DFT results

When K2NaLaSb2 [#115] is calculated with HSE06, the theoretical band gap is 1.65 eV.

We ran DD-r2SCANH with spin-orbit coupling on CsAlF4 [#189] and found that its DD-r²SCANH Eg(min. direct) − Eg(fundamental) is 0.00 eV.

When Tb3HO4 [P-6m2] is calculated with r2SCAN, the ρ is 8.34 g/cc and the energy relative to the most stable decomposition products is 109 meV atom⁻¹.

When La2MgMnO6 [Fm-3m] is calculated with r2SCAN+U, the volume is 11.5 A^3/atom.

We ran the free ion's multiplets on EuMoO4Br [C2/m] and found that its μ_eff (free f ion, 300 K) is 3.1 μ_B.

We ran PBE on Co2FeS6 [#58] and found that its largest atomic magnetic moment is 0.82 μ_B, its saturation magnetization is 0.18 T, its absolute value of the spin polarization at EF is 97 % and its ferromagnetic stabilization energy relative to the lowest competing magnetic order is 12 meV per magnetic atom.

In the lab, NiCr2O4 (Fd-3m) shows a volume of 10.24 Å³/atom (302 K, diffraction). We ran r2SCAN on NiCr2O4 [#227] and found that its volume is 10.2 A^3/atom.

We ran r2SCAN on LaAuSn [#186] (without spin polarization) and found that its B0 is 73 GPa.

We ran r2SCAN+rVV10 on CuGaBr4 [#112] and found that its net spin moment is 0.00 μB per atom.

When a (10-14)-oriented NbMoC2 surface [#166] is calculated with r2SCAN, the E_vac − EF is 4.05 eV.

As measured, LiYF4 (scheelite, I41/a) has a band gap of 10.0 eV. When LiYF4 [#63] is calculated with r2SCAN0, the theoretical band gap is 11.05 eV.

We ran r2SCAN+rVV10 on MnC3Se [#164] and found that its ρ is 3.59 g/cc, its energy relative to the most stable decomposition products is 39 meV atom⁻¹, its crystal binding energy relative to isolated atoms is 6.19 eV/atom and its DOS at the Fermi level is 0.00 per eV per atom.

We ran r2SCAN on Cs2Cu3V2Se8 [#5] and found that its volume is 28.6 A^3/atom.

When PdHg (P4/mmm) is measured, the volume is 16.95 Å³/atom (diffraction). We ran r2SCAN on L10 PdHg and found that its volume is 17.5 A^3/atom.

We ran PBE on LiTaOsSi [F-43m] and found that its enthalpy of formation is -0.46 eV/atom.

When Ag2TiF8 [#1] is calculated with r2SCAN+U, the ρ is 3.61 g/cc and the energy relative to the most stable decomposition products is 37 meV atom⁻¹.

We ran r2SCAN on ordered Mg0.5Zn0.5S [#186] and found that its enthalpy of formation is -1.23 eV/atom.

As measured, HgSe (F-43m) has a formation enthalpy of -46 kJ/mol (298 K, thermochemical tables). When tiemannite (HgSe) is calculated with r2SCAN, the enthalpy of formation is -0.26 eV/atom.

We ran PBEsol on La3SmAl2 [#26] and found that its PBEsol bandgap without the f bands for the valence state in the Hubbard-I approximation is 0.0 eV.

We ran r2SCAN+U, quasi-harmonic to first order on NiMo2O7 [#148] and found that its average linear thermal expansion coefficient at room temperature (r2SCAN+U) is 11.8 10⁻⁶/K, its Grüneisen γ (r²SCAN+U, 300 K) is 0.31, its axial thermal expansivity αa at room temperature using r2SCAN with a Hubbard U correction is 18.6 10⁻⁶/K, its b-axis thermal expansion coefficient at room temperature (r2SCAN+U) is 18.6 10⁻⁶/K and its c-axis thermal expansion coefficient at room temperature (r2SCAN+U) is -1.6 10⁻⁶/K.

When Ni2V4O13 [#2] is calculated with r2SCAN+U (remark: the magnetic order is undecided), the net spin moment is 0.11 μB per atom.

When ThTiO4 [I41/amd] is calculated with HSE06, the theoretical band gap is 5.51 eV.

When K3W4O12 [#123] is calculated with PBEsol, the enthalpy of formation is -2.24 eV/atom.

We ran DD-r2SCANH with spin-orbit coupling on CaBi2Se4 [R-3m] and found that its theoretical band gap is 0.54 eV.

We ran isotropic Eliashberg theory in PBEsol on ordered Ba0.5Sr0.5NbO3 [#225] and found that its Tc (isotropic Migdal–Eliashberg) is 0.0 K.

We ran r2SCAN+rVV10 on VSe4 [#15] and found that its enthalpy of formation is -0.47 eV/atom.

We ran r2SCAN+U on CuVF6 [P21/c] and found that its volume is 12.3 A^3/atom.

We ran AFQMC on cohesion (with the RPA's size correction) on TlAgF6 [#2] and found that its AFQMC atomization energy per atom is 2.67 eV/atom and its correlation share of E_coh is 55 %.

We ran r2SCAN on Tl3Fe5O9 [#5] and found that its energy of the FM state above the lowest magnetic order (collinear or noncollinear) is 296 meV per magnetic atom.

When K3MnAs2 [Ibam] is calculated with r2SCAN, the volume is 31.8 A^3/atom.

When Ta2Rh5Sn [P4/mmm] is calculated with PBE, the enthalpy of formation is -0.42 eV/atom.

We ran r2SCAN on MgHfS2 [#194] and found that its enthalpy of formation is -1.57 eV/atom.